DFT results

At the DFT-r2SCAN level, KCr3Si2O9 in P63/mmc shows an average volume per atom of 12.2 Å^3/atom.

According to DFT-r2SCAN, O5 Ti1 Zn3 in Pca21 has an average volume per atom of 10.6 Å^3/atom.

At the DFT-r2SCAN level, cubic ZnO2 shows an average volume per atom of 9.6 Å^3/atom.

According to DFT-r2SCAN, O6 Ru1 Ti1 Y1 in P-31c has an average volume per atom of 12.2 Å^3/atom.

According to DFT-r2SCAN, Au1 Cd2 Cu1 S4 in Cmmm has an average volume per atom of 19.3 Å^3/atom.

According to r2SCAN+U+rVV10, F7 Fe1 Se1 in P-3m1 has an average volume per atom of 14.9 Å^3/atom.

At the r2SCAN+rVV10 level, Cu1 P1 in I4/mmm (spin polarisation off) shows an average volume per atom of 16.9 Å^3/atom.

According to r2SCAN+rVV10, H7 Lu1 Mg1 Ti1 in C2/m has an average volume per atom of 8.7 Å^3/atom.

At the DFT-r2SCAN level, Pt3 Si1 Y2 in P-1 shows an average volume per atom of 19.2 Å^3/atom.

At the DFT-HSE06 level, VO2 in Fd-3m shows an average volume per atom of 22.4 Å^3/atom. Measurements on VO2 (P21/c) find a volume of 9.84 Å³/atom (diffraction).

According to DFT-r2SCAN, B1 Ir1 Mn3 in Pm-3m has an average volume per atom of 12.5 Å^3/atom.

According to r2SCAN+U, As1 Ca3 F5 Mn1 in P-3m1 has an average volume per atom of 16.1 Å^3/atom.

At the DFT-r2SCAN level, Gd1 La2 O4 in P63/mmc shows an average volume per atom of 17.8 Å^3/atom.

At the DFT-PBEsol level, Sm2Pt9Al14 in I4/mmm shows an average volume per atom of 17.6 Å^3/atom.

At the DFT-r2SCAN level, Cs3 O2 Ru1 in P42/mnm shows an average volume per atom of 30.3 Å^3/atom.

According to DFT-r2SCAN, GaHfN in Pm has an average volume per atom of 14.0 Å^3/atom.

According to DFT-r2SCAN, CaPb(CO3)2 in P21/c has an average volume per atom of 13.2 Å^3/atom.

According to DFT-r2SCAN, Mn6 Mo5 Si8 in Pnma has an average volume per atom of 13.0 Å^3/atom.

At the DFT-PBEsol level, MgNi2Al in Fm-3m shows an average volume per atom of 12.5 Å^3/atom.

According to DFT-r2SCAN, Ir2 O6 Pt1 in R-3m has an average volume per atom of 12.2 Å^3/atom.

According to DFT-r2SCAN, B2 Be1 Nb2 in P4/mbm has an average volume per atom of 11.0 Å^3/atom.

At the r2SCAN+rVV10 level, Ag2 As2 Cd1 Cs2 in C2/m shows an average volume per atom of 38.4 Å^3/atom.

According to DFT-r2SCAN, Cu1 F2 Mg1 O1 in Pnnm has an average volume per atom of 11.4 Å^3/atom.

According to DFT-r2SCAN, In1 O5 Si1 Tb1 in C2/c has an average volume per atom of 12.9 Å^3/atom.

At the DFT-r2SCAN level, Hg1 Na1 Ti1 in Cmcm shows an average volume per atom of 21.8 Å^3/atom.

According to r2SCAN+rVV10, Mo1 O5 Sn1 in P21/c has an average volume per atom of 11.7 Å^3/atom.

According to DFT-r2SCAN, C1 Co3 Ni3 in P-3m1 has an average volume per atom of 10.7 Å^3/atom.

According to DFT-r2SCAN, ZrMnSb in F-43m has an average volume per atom of 21.1 Å^3/atom.

At the DFT-r2SCAN level, Sb2 Sr1 Te4 in C2/m shows an average volume per atom of 37.5 Å^3/atom.

At the r2SCAN+rVV10 level, As1 Nb1 S5 in C2 shows an average volume per atom of 25.5 Å^3/atom.

At the r2SCAN+rVV10 level, Ge1 S4 in P1 (spin polarisation off) shows an average volume per atom of 24.9 Å^3/atom.

According to r2SCAN+rVV10, Ag1 As1 Cu2 O4 in I-42m has an average volume per atom of 12.1 Å^3/atom.